Calculated properties

According to GGA-PBEsol, monoclinic MnCoB₈ in P2/m ((001) plane strained biaxially by +3%) has a mean density of states in a window of roughly ±0.2 eV centred on E_F of 0.420 states/eV per atom, a spin polarization near E_F of -0.68 % and a largest on-site spin moment of 0.558 μB. At the GGA-PBEsol level, NaCl-type ZnS shows a mean density of states in a window of roughly ±0.2 eV centred on E_F of 0.245 states/eV per atom, a Fermi-surface average of v_F of 3.658 10⁵ m/s and a relative total energy (P63mc phase taken as zero) of 270.6 meV per atom. According to MS2, tetragonal YAlGe in I4₁md (in the unit cell of LaAlGe) has a mean density of states in a window of roughly ±0.2 eV centred on E_F of 0.226 states/eV per atom. At the r2SCAN+D3(BJ) level, orthorhombic SrGa₂In₂ in Imm2 ((010) plane strained biaxially by -0.8%) shows a mean density of states in a window of roughly ±0.2 eV centred on E_F of 0.279 states/eV per atom. At the r²SCAN level, orthorhombic Si₄C₃Ge in Amm2 (under uniaxial strain of +1.6% in the [010] direction) shows a mean density of states in a window of roughly ±0.2 eV centred on E_F of 0.095 states/eV per atom, an energy relative to the unstrained structure of 2.657 meV per atom and a σ_uniaxial (tensile > 0) of 4.202 GPa. According to GGA-PBEsol, orthorhombic Bi₂TiAlO₆ in Amm2 has a mean density of states in a window of roughly ±0.2 eV centred on E_F of 0.359 states/eV per atom, a spin polarization near E_F of 38.97 % and a largest on-site spin moment of 0.351 μB. At the WC level, orthorhombic RhCo in Cmmm shows a mean density of states in a window of roughly ±0.2 eV centred on E_F of 1.581 states/eV per atom, a Fermi-surface average of v_F of 3.223 10⁵ m/s, a spin polarization near E_F of -42.84 % and a largest on-site spin moment of 1.879 μB. According to GGA-PBE, rhombohedral NbTiC₂ in R3̄m has a mean density of states in a window of roughly ±0.2 eV centred on E_F of 0.323 states/eV per atom and a Fermi-surface average of v_F of 6.042 10⁵ m/s. Experimentally, PdFe (P4/mmm) has an ordered moment of 3.01 μB (for Fe, extrapolated from room temperature to 0 K, by neutron diffraction). According to BLYP, hexagonal PdFe in P6̄m2 has a mean density of states in a window of roughly ±0.2 eV centred on E_F of 1.048 states/eV per atom, a Fermi-surface average of v_F of 3.167 10⁵ m/s, a spin polarization near E_F of -73.45 %, a largest on-site spin moment of 2.911 μB, a free-carrier plasma energy averaged over all directions of 5.830 eV and an ab-plane unscreened plasma frequency of 6.147 eV. At the GGA-PBE level, tetragonal KLaRu₂O₆ in P4/mmm (under uniaxial strain of +2.4% in the [001] direction, other dimensions fixed) shows a mean density of states in a window of roughly ±0.2 eV centred on E_F of 0.644 states/eV per atom, an energy relative to the unstrained structure of 4.097 meV per atom and a σ_uniaxial (tensile > 0) of 4.309 GPa. At the GFN1-xTB (tight binding) level, trigonal TiS₂ in P3̄m1 (under uniaxial strain of +2.25% in the [112̄0] direction, other dimensions fixed) (remark: doubtful: it relaxed to a cell whose proportions differ from the given one's by over 8%) shows a mean density of states in a window of roughly ±0.2 eV centred on E_F of 0.378 states/eV per atom, a Fermi-surface average of v_F of 0.980 10⁵ m/s, an energy relative to the unstrained structure of 3.461 meV per atom and a σ_uniaxial (tensile > 0) of 2.450 GPa. According to LAK, tetragonal SrCaNb₂O₆ in P4/mmm has a mean density of states in a window of roughly ±0.2 eV centred on E_F of 0.262 states/eV per atom. According to LAK, orthorhombic TaWMo in Fmm2 (under uniaxial strain of -1.5% in the [100] direction) has a mean density of states in a window of roughly ±0.2 eV centred on E_F of 0.458 states/eV per atom and a Fermi-surface average of v_F of 7.421 10⁵ m/s. According to GGA-PBE, orthorhombic Mn₅FeSn₂ in Amm2 (at 15 GPa) (remark: doubtful) has a mean density of states in a window of roughly ±0.2 eV centred on E_F of 0.693 states/eV per atom and a spin polarization near E_F of 23.77 %. At the vdW-DF-cx level, θ-Ni2Si in P63/mmc shows a mean density of states in a window of roughly ±0.2 eV centred on E_F of 0.570 states/eV per atom. At the WC level, A15 Nb₃Sb (remark: doubtful) shows a mean density of states in a window of roughly ±0.2 eV centred on E_F of 0.485 states/eV per atom. At the LDA level, monoclinic Si₂CGe in Cm (under +3.6% shear between [010] and [001]) shows a mean density of states in a window of roughly ±0.2 eV centred on E_F of 0.131 states/eV per atom. According to SCAN, cubic MgPt in P2₁3 has a mean density of states in a window of roughly ±0.2 eV centred on E_F of 0.389 states/eV per atom. At the r²SCAN level, hexagonal SrGa₂ in P6/mmm shows a mean density of states in a window of roughly ±0.2 eV centred on E_F of 0.385 states/eV per atom and a Fermi-surface average of v_F of 6.079 10⁵ m/s. At the GGA-PBEsol level, trigonal Au₃P in P3̄m1 shows a mean density of states in a window of roughly ±0.2 eV centred on E_F of 0.301 states/eV per atom. According to LDA, monoclinic AgCu₅Sn₂ in Pm has a mean density of states in a window of roughly ±0.2 eV centred on E_F of 0.263 states/eV per atom. According to PW91, cubic InSn₃ in Fm3̄m has a mean density of states in a window of roughly ±0.2 eV centred on E_F of 0.573 states/eV per atom. At the LDA level, CdO in Fm-3m shows a mean density of states in a window of roughly ±0.2 eV centred on E_F of 0.220 states/eV per atom and a Fermi-surface average of v_F of 2.346 10⁵ m/s. At the GGA-PBEsol level, rhombohedral Mn₂Co₄GeSb in R3̄m ((0001) plane strained biaxially by -3%) shows a mean density of states in a window of roughly ±0.2 eV centred on E_F of 0.669 states/eV per atom, a spin polarization near E_F of -24.46 % and a largest on-site spin moment of 2.964 μB.